Simulation summary

Q: What does r²SCAN+SOC give for In(Sn) in Ti-Co-Sn compound Ti₄CoSn (space group P4/mcc) (1-in-4 replacement)?
A: The electronic density of states near the Fermi level (within about 0.4 eV) is 1.221 states/eV per atom.

Task: estimate the PBE0-1/3 result for Ba3AsPS8 (space group P3m1).
Answer: median of the energy distribution of optical transitions 8.967 eV

Task: estimate the HSE06 hybrid DFT result for the Nb-Mo-Co compound Nb₅Mo₄Co (space group P4/mmm).
Answer: computed bandgap energy 0.0 eV

Q: What does r2SCAN meta-GGA give for neutral Pb(Se) (site 2 of 4) in lead tin selenide (Pb₆SnSe₇) (space group C2/m) (42-atom host supercell)?
A: The average nearest-neighbor outward relaxation at the defect site is 0.054 Å and the largest displacement magnitude among host-lattice atoms is 0.125 Å.

Q: What does HSE12s give for the (110) surface plane of Ir-Co-Al compound IrCo₄Al₅ (space group P4/mmm) (film 8.1 angstroms in thickness) (remark: doubtful: it includes the strain energy of another functional's geometry)?
A: The specific surface energy is 2.4 J m⁻².

Q: What does HSE03 give for neutral Biᵢ in barium bismuth oxide (Ba₃Bi₄O₁₂) (space group Im-3) (38-atom host supercell)?
A: The electronic density of states near the Fermi level (within about 0.4 eV) is 0.069 states/eV per atom.

Task: estimate the DFT-LDA result for TiBr2I (space group Cmcm) (remark: doubtful: the cell's symmetry or starting geometry may have kept it from a lower structure).
Answer: electronic density of states near the Fermi level (within about 0.4 eV) 1.193 states/eV per atom, spin polarization ratio near the Fermi energy 11.56 % and max. atomic spin moment ms 0.121 μB

Q: What does vdW-DF-cx give for neutral Liᵢ in potassium lanthanum titanium oxide (KLaTi₂O₆) (space group P4/mmm) (40-atom supercell, elemental reference states) (remark: doubtful: it includes the strain energy of another functional's geometry)?
A: The E_form is 0.8 eV.

Q: What does SCAN give for Nb(Al) (site 3 of 5) in titanium trialuminide (space group I4/mmm) (8.33% Nb doping)?
A: The electronic density of states near the Fermi level (within about 0.4 eV) is 0.402 states/eV per atom.

Task: estimate the SOGGA11 result for K substituting for Ta in Ta2Si (space group I4/mcm) (1 in 16).
Answer: electronic density of states near the Fermi level (within about 0.4 eV) 0.589 states/eV per atom

In experiments on VIr (P4/mmm), the volume is 14.00 Å³/atom (diffraction).
Task: estimate the GGA-PBEsol result for L10 VIr (space group P4/mmm).
Answer: average volume per atom 13 A^3/atom

Q: What does PBEsol+DMFT give for a neutral Cu-on-Sb antisite in CuSbF6 (space group Fm-3m) (32-atom cell)?
A: The long-time d-shell moment in the paramagnet (maximum over sites) is 0.977 μB and the instantaneous d-shell moment (maximum over sites) is 0.998 μB.

Q: What does r²SCAN+SOC give for Au12Cu3Zn (space group P4/mmm)?
A: The E_form is -0.1 eV atom⁻¹.

Q: What does HSE06 hybrid DFT give for the (11-20) La1 N1 O2 Sc2 surface (space group P-3m1) (film 9.7 angstroms in thickness)?
A: The computed bandgap energy is 0.0 eV.

Task: estimate the Stillinger-Weber (force field) result for Cd4HgS2Te3 (space group Cm).
Answer: average volume per atom 30 A^3/atom

Task: estimate the optPBE-vdW result for neutral V(I) (site 1 of 2) in Br1 I2 Nb1 O1 (space group C2) (30-atom host supercell).
Answer: total spin moment ms of the cell 0.999 μB

Q: What does PET-OMAD-S (machine-learned potential) give for Te(In) in rock-salt indium mononitride (space group Fm-3m) (1-in-16 replacement)?
A: The ΔE_sub is 2.1 eV.

Q: What does WC give for the (110) surface plane of Nb-Sn compound Nb₂Sn₃ (space group Cmce) (film 11.2 angstroms in thickness)?
A: The E_vac − EF is 4.3 eV.

Task: estimate the RS-DDH result for neutral Fᵢ in Cl1 Cs1 F6 (space group R-3) (24-atom host supercell).
Answer: computed widest band gap in the vicinity of the Fermi level 6.209 eV, computed ε(lowest unoccupied) − ε(highest occupied) 6.209 eV, total spin moment ms of the cell 1 μB and max. atomic spin moment ms 0.505 μB

Q: What does MACE-MPA-0 (machine-learned potential) give for Pd substituting for Co in V3Co (space group Pm-3n) (1 in 8)?
A: The ΔE_sub is 0.2 eV.

Task: estimate the HSE06 hybrid DFT result for Zr(Ga) (4-fold site) in calcium gallium oxide (Ca₂Ga₂O₅) (space group Ima2) (1-in-8 replacement).
Answer: ΔE_sub -0.9 eV

Task: estimate the PET-OMat-S (machine-learned potential) result for the (001) protactinium(IV) chloride surface (space group I4₁/amd) (film 11.2 angstroms in thickness).
Answer: specific surface energy 0.1 J m⁻²

Task: estimate the GGA-PBEsol result for neutral Mgᵢ in Cd5 Mg1 S2 Te4 (space group Cm) (24-atom supercell, elemental reference states).
Answer: E_form 0.6 eV

Q: What does r²SCAN+SOC give for the (001) surface of Pt8Ge (space group I4/mmm) (7.9 Å film)?
A: The electronic density of states near the Fermi level (within about 0.2 eV) is 0.951 states/eV per atom.

Task: estimate the DFT-LDA result for Sn substituting for Ag in L12 Pt3Ag (space group Pm-3m) (1 in 8).
Answer: electronic density of states near the Fermi level (within about 0.4 eV) 0.878 states/eV per atom

Q: What does GGA-PBEsol give for Ba4SeTe3 (space group Cmmm)?
A: The elastic Debye temperature θD is 183.7 K.

Q: What does HSE03 give for Cd(Ti) in Ti-Al compound TiAl₂ (space group C2/m) (1-in-18 replacement)?
A: The electronic density of states near the Fermi level (within about 0.4 eV) is 0.370 states/eV per atom.

Q: What does DFT-LDA give for potassium sodium niobium sulfide (KNaNb₂S₆) (space group Cm) (remark: doubtful: it includes the strain energy of another functional's geometry)?
A: The E_form is -1.1 eV atom⁻¹.

Q: What does r2SCAN meta-GGA give for neutral Pᵢ in As3 In6 P1 Sb2 (space group P-4m2) (24-atom supercell, elemental reference states)?
A: The E_form is 2.3 eV.

Q: What does r²SCAN+rVV10 give for the (110) surface plane of Ni-Ag-Al compound Ni₄AgAl₅ (space group P4/mmm) (film 4.1 angstroms in thickness)?
A: The specific surface energy is 1.8 J m⁻².

In experiments on ZrSiO4 (I41/amd), the band gap is 7.1 eV (estimate from synchrotron-excited luminescence spectra).
Q: What does MVS give for zircon-type ZrSiO₄?
A: The computed widest band gap in the vicinity of the Fermi level is 5.367 eV and the computed ε(lowest unoccupied) − ε(highest occupied) is 5.367 eV.

Task: estimate the OFR2 result for palladium germanide (Pd₂₅Ge₉) (space group P-3).
Answer: electronic density of states near the Fermi level (within about 0.4 eV) 0.442 states/eV per atom